First-principles data

compound & space group & case & lab value & theory & remark & largest atomic spin magnetic moment [Bohr magnetons] \\
\hline
Zn$_2$Cr$_3$O$_8$ (100) & C2/m & thickness t = 9.5 Å & - & r²SCAN & - & 1.839 \\
BaUSi2O8 & Cmcm & neutral O vacancy (site 3 of 5), 24-atom cell & - & r²SCAN & doubtful: differences from other cells or methods may come from unequal k-meshes, smearings or other settings & 1.667 \\
PdCo$_2$Ta$_4$Se$_{12}$ & - & sheet & - & r²SCAN & - & 0.039 \\
KMnF4 & P21/c & - & ordered moment 2.83 μB (for Mn, 1.5 K, neutron powder diffraction) & PBEsol & - & 3.313 \\
Ruddlesden-Popper Ba2SnO4 & I4/mmm & Re substituting for Sn, 1 in 5 & - & PBEsol & doubtful: differences from other cells or methods may come from unequal k-meshes, smearings or other settings & 1.539 \\
Li$_4$IrO$_4$ (101) & I4/m & thickness t = 9.8 Å & - & PBEsol & not the ground state; doubtful: two programs disagree under PBEsol & 1.377 \\
Na$_4$NpO$_5$ & I4/m & V$_{O}^{0}$ (5-fold site), 30-atom supercell & - & PBEsol & doubtful & 1.681 \\
VSn$_3$S$_4$Se$_4$ & P2/m & - & - & HSE06+D3(BJ) & - & 1.382 \\
Eu$_2$CN$_2$Cl$_2$ (010) & C2/m & thickness t = 10.3 Å & - & r²SCAN & - & 6.843 \\
MnBiS2Cl & Pnma & (010) surface, 5.7 Å film & - & LDA & not the ground state & 4.469 \\
FeCr$_2$Se$_4$ & C2/m & - & ordered moment 3.4 μB (monoclinic, for Fe, neutron diffraction) & HSE12 & - & 3.611 \\
Ti$_2$NbIn & Fm$\bar{3}$m & Mn$_{Ti}$, 1/16 substitution & - & r²SCAN & - & 3.694 \\